Task: estimate the r²SCAN result for the Mg₅Rh₆Sb (123) surface (Immm).
Answer: work function 4.31 eV

Task: estimate the r2SCAN+rVV10 result for chalcopyrite BeGeP₂.
Answer: density 3.44 g/cm^3, ΔE vs. competing phases -41 meV/atom and E_coh 4.10 eV/atom

Experimentally, SnTe (Fm-3m) has a band gap of 0.18 eV (NaCl type, at L).
Q: What does HSE give for rocksalt tin telluride (Fm3̄m)?
A: The computed bandgap is 0.17 eV.

Task: estimate the HSE result for Na₂BaSi₂O₆ (P2₁).
Answer: computed bandgap 6.07 eV

Q: What does HSE give for Ba₂La₂CoTe₂O₁₂ (R3̄)?
A: The computed smallest direct gap is 3.98 eV.

Task: estimate the r²SCAN result for NaFe2GeN (Cmcm).
Answer: maximum magnetic moment on an individual atom 2.17 Bohr magnetons, saturation magnetic polarisation Js 0.00 T, abs(P(EF)) 0.00 % and energy of the lowest non-ferromagnetic order relative to the ferromagnetic state -232 meV per magnetic atom

Task: estimate the r2SCAN+U result for the Ni₅O₈ (011̄5) surface (R3̄m) (remark: may be polar).
Answer: surface energy 1.20 J/m²

When Al0.25Ga0.75N (alloy) is measured, the optical gap is 4.2 eV (film, nanostructure, 10 K, approximate absorption edge, waveguide layer in GaN quantum dot heterostructure, photoluminescence excitation). When Ga3AlN4 (alloy, P63mc) is measured, the band gap is 3.95 eV (film, 106 nm, 300 K, spectroscopic ellipsometry).
Q: What does HSE give for Ga₃AlN₄ (Pm)?
A: The computed smallest direct gap is 3.72 eV and the computed fundamental gap including spin–orbit effects is 3.72 eV.